[HSE06@PBE] gallium bromide (Ga4Br7) (R-3m, rhombohedral), +1.5% (0001) biaxial strain: theoretical direct band gap = 2.822 eV
[TPSS] La2GeBr2, sheet, +2.4% biaxial strain in its plane: theoretical direct band gap = 0.618 eV
[DFT (PBE)] PtS2Se2Sn (Imm2, orthorhombic): theoretical direct band gap = 0.687 eV
[DFT-LDA] orthorhombic tridymite (SiO2) (C2221): theoretical direct band gap = 5.435 eV; vs measured: SiO2 (P42/mnm): optical gap = 8.75 eV (single crystal, 290 K, optical absorption threshold)
[DFT (PBE)] lead tin titanium oxide (Pb2SnTi3O9) (P4/mmm, tetragonal), pressure: 2 GPa: theoretical direct band gap = 1.357 eV
[HSE06 hybrid DFT] MgSn3O4, sheet: theoretical direct band gap = 3.654 eV
[HSE06 hybrid DFT] Sr2PbTi3O9 (P4/mmm): theoretical direct band gap = 3.362 eV
[HSE06@PBE] ordered Ga0.75Al0.25P0.875As0.125 (P3m1, trigonal), +2.25% (0001) biaxial strain: theoretical direct band gap = 1.740 eV
[DFT-LDA] gallium phosphide (GaP): theoretical direct band gap = 1.889 eV; vs measured: smallest direct gap = 2.9 eV (300 K)
[GW (G₀W₀@PBE)] rubidium calcium indium phosphide (RbCaInP2) (P-4m2, tetragonal), +2.4% (001) biaxial strain: theoretical direct band gap = 1.523 eV
[r2SCAN+D3(BJ)] ordered Hf0.8Zr0.2Se2 (P-3m1, trigonal), -2.4% (0001) biaxial strain: theoretical direct band gap = 1.322 eV
[optB88-vdW] ordered GeS0.25Se0.25Te0.5 (Pm, monoclinic), -2.4% equibiaxial strain in (001), other strain components zero (remark: doubtful: the gap is so narrow that the bands may be crossed or inverted): theoretical direct band gap = 0.569 eV
[HSE06@PBE] Pb2ZnO3 (C2/m): theoretical direct band gap = 3.060 eV
[DFT (PBE)] lithium aluminum hydride (LiAlH4) (P-43m, cubic), +1.5% equibiaxial strain in (110), other strain components zero: theoretical direct band gap = 5.278 eV
[DFT (PBEsol)] lead titanium tin oxide (PbTi2SnO6) (P4/mmm, tetragonal): theoretical direct band gap = 0.993 eV
[DFT (PBEsol)] Ga3AlO6 (Cm), -1.5% uniaxial strain along [001]: theoretical direct band gap = 2.797 eV; vs measured: Al0.5Ga1.5O3 (alloy, monoclinic beta, C2/m): band gap = 5.15 eV (film, XPS energy loss onset)
[GW (G₀W₀@PBE)] wurtzite CdS (P63mc): theoretical direct band gap = 1.873 eV; vs measured: band gap = 2.42 eV (hexagonal)
[PBE0] Mg3Zn3Ga4N8 (C2): theoretical direct band gap = 3.050 eV
[PBE0] lithium gallium sulfide (LiGaS2) (P3m1, trigonal): theoretical direct band gap = 2.367 eV; vs measured: LiGaS2 (orthorhombic Pna21): band gap = 4.15 eV (single crystal, optical absorption)
[GW (G₀W₀@PBE)] NaO (Immm), -2.4% biaxial strain in the (010) plane: theoretical direct band gap = 5.292 eV
[DFT (PBEsol)] barium hafnium sulfide (BaHfS3) (P3m1, trigonal): theoretical direct band gap = 1.639 eV
[DFT (PBE)] KScZr2O6 (P4/mmm): theoretical direct band gap = 2.004 eV
[DFT (PBEsol)] ordered Zr0.5Ti0.5O2 (C2/m, monoclinic), +1.5% (010) biaxial strain: theoretical direct band gap = 3.452 eV; vs measured: unstrained Zr0.5Ti0.5O2 (alloy, Pbcn): band gap = 3.65 eV (diffuse reflectance at room temperature)
[HSE06@PBE] LiO2Sb (P3m1, trigonal): theoretical direct band gap = 2.396 eV
[HSE06 hybrid DFT] ordered Zn0.75Cd0.25S0.75Se0.25 (Amm2, orthorhombic): theoretical direct band gap = 2.085 eV
[HSE06@PBE] CuAu-ordered GaAlAs2 (P-4m2), +2% uniaxial strain along [001], other dimensions held: theoretical direct band gap = 1.835 eV
[HSE06@PBE] ferruccite (BF4Na) (Cmcm, orthorhombic), +2% (001) biaxial strain: theoretical direct band gap = 10.15 eV
[DFT (PBEsol)] GeSi3O8 (Immm): theoretical direct band gap = 3.802 eV
[HSE03] ordered Sn0.5Ge0.5O2 (Cmmm, orthorhombic), +2% (001) biaxial strain: theoretical direct band gap = 2.396 eV
[HSE06@PBE] Ga3S2Se (C2/m, monoclinic), +1.6% (010) biaxial strain: theoretical direct band gap = 2.000 eV
[PBE0@PBE] Sn3CdO4 (Cm): theoretical direct band gap = 2.268 eV
[LDA (VWN)] lutetium tantalum oxide (LuTaO4) (P-4m2, tetragonal), pressure: 3 GPa: theoretical direct band gap = 2.595 eV